Calculated properties

Q: What does r2SCAN give for Ir9Mo2U in R-3m?
A: The E_f is -0.41 eV per atom.

Q: What does PBE give for NbRhSb in Pnma?
A: The volume is 18.0 Å^3/atom.

Q: What does HSE06 give for Tl2Y2SnS5 in R3m?
A: The calculated direct band gap is 1.42 eV.

Task: estimate the PBE result for GdCrO4 in I41/amd.
Answer: net magnetic moment μ 1.00 μB/atom
In the lab, it shows a saturation moment per atom of 1.312 μB (powder, 4 K, SQUID magnetometry at 9 T).

Task: estimate the r2SCAN result for ScLaLi2O4 in I-4m2.
Answer: E_f -2.98 eV per atom

Task: estimate the PBE result for ZrU2P3 in I4/mmm.
Answer: volume 20.4 Å^3/atom

Task: estimate the PBEsol+DMFT at 600 K result for Mn2YBaO5 in P4/mmm (double counting: following, kelvin: 600).
Answer: magnetic-ion share of the DMFT DOS at the gap edge where that share is smaller (0 if gapless or if a wide band sets the gap) 0.0 % and average long-lived magnetic moment of the Mn atoms from DMFT 4.3 μB

Q: What does r2SCAN give for the (110) surface of Nb in Im-3m?
A: The surface formation energy is 2.21 J/m².
Experiment gives Nb (Im-3m) a mean surface energy of 2.1 J/m² (high temperature, near melting point).